First-principles data

PBEsol run on yttrium nickel germanide (Y3Ni4Ge4) in Immm finished: elastic Debye temperature = 424.9 K
TPSS run on Mo3InC2 in P63/mmc (remark: doubtful: it includes the strain energy of another functional's geometry) finished: formation energy = 0.0 eV/atom
WC run on Li2Ba2PBi in P-6m2 finished: hole mass (harmonic mean over directions) = 0.228 m_e
WC run on magnesium indium tin antimonide (MgInSnSb) in P4mm, +1.5% [001] uniaxial strain, lateral dimensions fixed (remark: doubtful) finished: density of states within about 0.2 eV of the Fermi level = 0.408 states/eV per atom, mean Fermi velocity = 9.222 10⁵ m/s
HSE06 run on SiGe4 in R-3m, -2% biaxial strain in the (11-20) plane finished: calculated band gap = 0.7 eV; vs expt.: unstrained Ge0.8Si0.2 (alloy, Fd-3m): band gap 0.86 eV (single crystal)
r2SCAN+rVV10 run on alpha-SnSe in Pnma, uniaxially strained by +1.5% along [001] finished: volume = 28 Å³/atom; vs expt.: unstrained SnSe (Fm-3m): volume 27.27 Å³/atom (diffraction)
r2SCAN run on iridium molybdenum oxide (IrMoO5) in Amm2, at a pressure of 4 GPa finished: longest distance from O to its first shell of neighbours = 2.057 Å, change in volume = -1.794 %
BEEF-vdW run on Nb3VC2N2 in P3m1 finished: density of states within about 0.2 eV of the Fermi level = 0.617 states/eV per atom